Calculated properties

the RPA on the bulk modulus (on r2SCAN's orbitals) gives Ag2ZnIn (Cmcm) a RPA bulk modulus of 87 GPa. the RPA on the bulk modulus (on r2SCAN's orbitals) gives ZrRh4Ir (P4/mmm) a RPA bulk modulus of 254 GPa. the RPA on the bulk modulus (on r2SCAN's orbitals) gives 6H-SiC a RPA bulk modulus of 224 GPa. When it is measured, the bulk modulus is 226 GPa (6H polytype, single crystal, 300 K, single-crystal XRD in diamond anvil cell). the RPA on the bulk modulus (on r2SCAN's orbitals) predicts that Mg4GeSiO8 (F-43m) has a RPA bulk modulus of 185 GPa. the RPA on the bulk modulus (on r2SCAN's orbitals) predicts that La2Th4O11 (Cm) has a RPA bulk modulus of 165 GPa. the RPA on the bulk modulus (on r2SCAN's orbitals) predicts that ScNiCuGa (F-43m) has a RPA bulk modulus of 129 GPa. the RPA on the bulk modulus (on r2SCAN's orbitals) predicts that MoReOs6 (P-6m2) has a RPA bulk modulus of 398 GPa. the RPA on the bulk modulus (on r2SCAN's orbitals) gives YB6 (Pm-3m) a RPA bulk modulus of 180 GPa. Measurements on it find a bulk modulus of 165.9 GPa (cubic CaB6-type, 300 K, synchrotron X-ray diffraction in diamond anvil cell). the RPA on the bulk modulus (on r2SCAN's orbitals) gives Ti7Ru6Os3Sb4 (R-3m) a RPA bulk modulus of 230 GPa. the RPA on the bulk modulus (on r2SCAN's orbitals) gives MgMo2N4 (R-3m) a RPA bulk modulus of 281 GPa. the RPA on the bulk modulus (on r2SCAN's orbitals) gives dhcp La (P63/mmc) a RPA bulk modulus of 28 GPa. When it is measured, the bulk modulus is 24.617 GPa (298 K, isothermal). the RPA on the bulk modulus (on r2SCAN's orbitals) predicts that NbNiSi (P-62m) has a RPA bulk modulus of 207 GPa. the RPA on the bulk modulus (on r2SCAN's orbitals) predicts that Mg2Rh5AlB2 (P4/mbm) has a RPA bulk modulus of 192 GPa. the RPA on the bulk modulus (on r2SCAN's orbitals) gives TaNbO4 (P21) a RPA bulk modulus of 245 GPa. the RPA on the bulk modulus (on r2SCAN's orbitals) gives Sr2HfS4 (Pbam) a RPA bulk modulus of 62 GPa. the RPA on the bulk modulus (on r2SCAN's orbitals) predicts that LiSc3Ga2H4 (P4/mmm) has a RPA bulk modulus of 81 GPa. the RPA on the bulk modulus (on r2SCAN's orbitals) predicts that Th3AuAsSe (Imm2) has a RPA bulk modulus of 106 GPa. the RPA on the bulk modulus (on r2SCAN's orbitals) gives YMgO (Cmce) a RPA bulk modulus of 60 GPa. the RPA on the bulk modulus (on r2SCAN's orbitals) gives Zr4C3N (R-3m) a RPA bulk modulus of 242 GPa. the RPA on the bulk modulus (on r2SCAN's orbitals) predicts that ZrOsB2 (Pnma) has a RPA bulk modulus of 262 GPa. the RPA on the bulk modulus (on r2SCAN's orbitals) predicts that TaOsSi (Pnma) has a RPA bulk modulus of 293 GPa. the RPA on the bulk modulus (on r2SCAN's orbitals) gives V3PtC2 (P63/mmc) a RPA bulk modulus of 256 GPa. the RPA on the bulk modulus (on r2SCAN's orbitals) predicts that Cu2SiS3 (Cmc21) has a RPA bulk modulus of 86 GPa. the RPA on the bulk modulus (on r2SCAN's orbitals) predicts that TaOsB (Pmma) has a RPA bulk modulus of 327 GPa. the RPA on the bulk modulus (on r2SCAN's orbitals) predicts that WC-type VN has a RPA bulk modulus of 322 GPa. In experiments on VN (Fm-3m), the bulk modulus is 267.7 GPa (film, from elastic constants measured by line-focus acoustic microscopy). the RPA on the bulk modulus (on r2SCAN's orbitals) gives Tc2ZnSi3 (C2) a RPA bulk modulus of 207 GPa. the RPA on the bulk modulus (on r2SCAN's orbitals) predicts that TaNbPd (P4/nmm) has a RPA bulk modulus of 208 GPa. the RPA on the bulk modulus (on r2SCAN's orbitals) predicts that Rh2Pd2CdZn3 (P4/mmm) has a RPA bulk modulus of 166 GPa. the RPA on the bulk modulus (on r2SCAN's orbitals) gives Hf2W3Mo2Zn (P4/mmm) a RPA bulk modulus of 197 GPa. the RPA on the bulk modulus (on r2SCAN's orbitals) predicts that zircon-type ScVO4 has a RPA bulk modulus of 167 GPa. Experiment gives it a bulk modulus of 178 GPa (zircon, 300 K, high-pressure powder XRD). the RPA on the bulk modulus (on r2SCAN's orbitals) gives MoRe2Os5C2 (P-6m2) a RPA bulk modulus of 399 GPa. the RPA on the bulk modulus (on r2SCAN's orbitals) predicts that SrZn2O3 (Immm) has a RPA bulk modulus of 132 GPa.